Formula & Space group & Case & Theory & Remark & Formation energy [eV per atom] & measured \\
\hline
Re2Mo2S5Se3 & - & nanosheet & DFT (PBE) & - & -0.52 & - \\
MgRh6P4 & P-6m2 & - & MACE-MPA-0 (machine-learned potential) & - & -0.75 & - \\
KInSe2 & I-42d & - & DFT (PBEsol) & - & -0.85 & - \\
YCuOSe & R3m & - & DFT (PBEsol) & - & -1.82 & - \\
TiZrO4 & P-4m2 & - & DFT (PBE) & - & -3.12 & TiZrO4 (orthorhombic alpha-PbO2 type, disordered, Pbcn): formation enthalpy = -2015 kJ/mol, or -3.481 eV/atom (powder, 298 K, oxide-melt solution calorimetry with tabulated oxide enthalpies) \\
Mg4ZrHfO8 & C2/m & - & DFT (PBE) & - & -2.93 & - \\
WSnTe4 & P3m1 & - & PET-OMat-S (machine-learned potential) & doubtful: it includes the strain energy of another functional's geometry & 0.10 & - \\
tetragonal tungsten disilicide & - & - & DFT (PBE) & - & -0.34 & formation enthalpy = -22.2 kcal/mol (298 K) \\
calcium iodide (CaI2) & Pnnm & - & PET-OMat-S+D3(BJ) (machine-learned potential) & - & -1.91 & CaI2 (P-3m1): formation enthalpy = -127.8 kcal/mol \\
Sr2HfTiO6 & P4/mbm & - & rSCAN & doubtful: it includes the strain energy of another functional's geometry & -3.61 & - \\
MgHgZn2O4 & Cm & - & DFT-LDA & doubtful: it includes the strain energy of another functional's geometry & -1.64 & - \\
PtIr2NiSi4 & Pm & - & r2SCAN meta-GGA & - & -0.69 & - \\